Calculated properties

Task: estimate the HSE06 result for C (Fd-3m) (+3% biaxial strain in the (001) plane).
Answer: calculated lowest direct band-gap energy E_dir 6.205 eV
In the lab, unstrained C (diamond, Fd-3m) shows a smallest direct gap of 7.2 eV (298 K).

Q: What does rev-vdW-DF2 give for ordered Sn0.5Ge0.5Se0.5Te0.5 (Pmn21) (-0.75% uniaxial strain along [100])?
A: The strain energy is 0.247 meV atom⁻¹ and the uniaxial stress σ (positive in tension) is -0.352 GPa.

Q: What does LDA give for 1:2 ordered perovskite Nb2MgBa3O9 (-3.6% uniaxial strain along [0001], other dimensions held)?
A: The effective mass of electrons is 0.66 m0.

Q: What does PBE give for CaAl2ZrO6 (R32)?
A: The cell volume per atom is 10 Å³ per atom.

Task: estimate the PBE result for zinc-blende AlN (+1.6% biaxial strain in the (001) plane).
Answer: strain energy 4.431 meV atom⁻¹ and direction-averaged in-plane stress σ_ip (positive for tension) 4.065 GPa

Task: estimate the AM05 result for Rh2MnCuF12 (P-1) (remark: not the ground state).
Answer: density of states N(E) averaged over approximately E_F ± 0.4 eV 0.609 states/eV per atom, electron spin polarization in an energy window around E_F 7.96 % and largest local spin magnetic moment μ_spin 2.967 μ_B

Task: estimate the PET-OMat-S (machine-learned potential) result for Cd2PCl (P3m1).
Answer: bulk modulus 25 GPa

Task: estimate the GFN1-xTB (tight binding) result for wurtzite GaP (P63mc).
Answer: C44 31.89 GPa, Voigt-Reuss-Hill Poisson ratio ν_VRH 0.263, Vickers hardness (empirical model) 5.878 GPa, speed of sound (longitudinal, polycrystalline) 5.711 km s⁻¹, polycrystalline transverse sound velocity 3.239 km s⁻¹ and Debye temperature derived from elastic moduli 379.6 K
Experimentally, GaP (F-43m) has a Poisson's ratio of 0.244 (isotropic average of measured elastic constants), a Knoop hardness of 9.5 GPa, a longitudinal speed of sound of 6.32 km/s (298 K) and a transverse speed of sound of 3.75 km/s. Experimentally, GaP (zincblende, F-43m) has a Debye temperature of 445 K.

Task: estimate the PBEsol+U result for a two-dimensional crystal of MnCdCl4 (+1.2% biaxial strain in its plane).
Answer: conduction band minimum below the vacuum level 3.9 eV

Task: estimate the PBE result for PbSnSe2 (R-3m).
Answer: lattice constant a 4.341 Å, cell length c 21.28 Å, ρ 6.939 g/cm³ and average nearest-neighbour interatomic distance 3.055 Å

Task: estimate the LAK result for LiH4GaO4 (P2/m).
Answer: calculated band gap E_g 4.1 eV

Q: What does PBE give for Ta2ZrN3 (P-62m)?
A: The cell volume per atom is 12 Å³ per atom.

Q: What does MACE-MPA-0 (machine-learned potential) give for Al3Ga2ScN6 (Cm) (remark: without LO-TO splitting)?
A: The ω_max(Γ) is 716 cm⁻¹.

Q: What does WC give for BaPbZr2O6 (P4/mmm)?
A: The calculated lowest direct band-gap energy E_dir is 3.400 eV.

Task: estimate the PBE+D3 result for Al2InSb3 (P3m1) (+1% uniaxial strain along [0001]).
Answer: calculated band gap E_g 0.5 eV

Q: What does PBE give for SnTiPb2O6 (P4mm) (+3.6% biaxial strain in the (110) plane)?
A: The effective mass of electrons is 0.47 m0.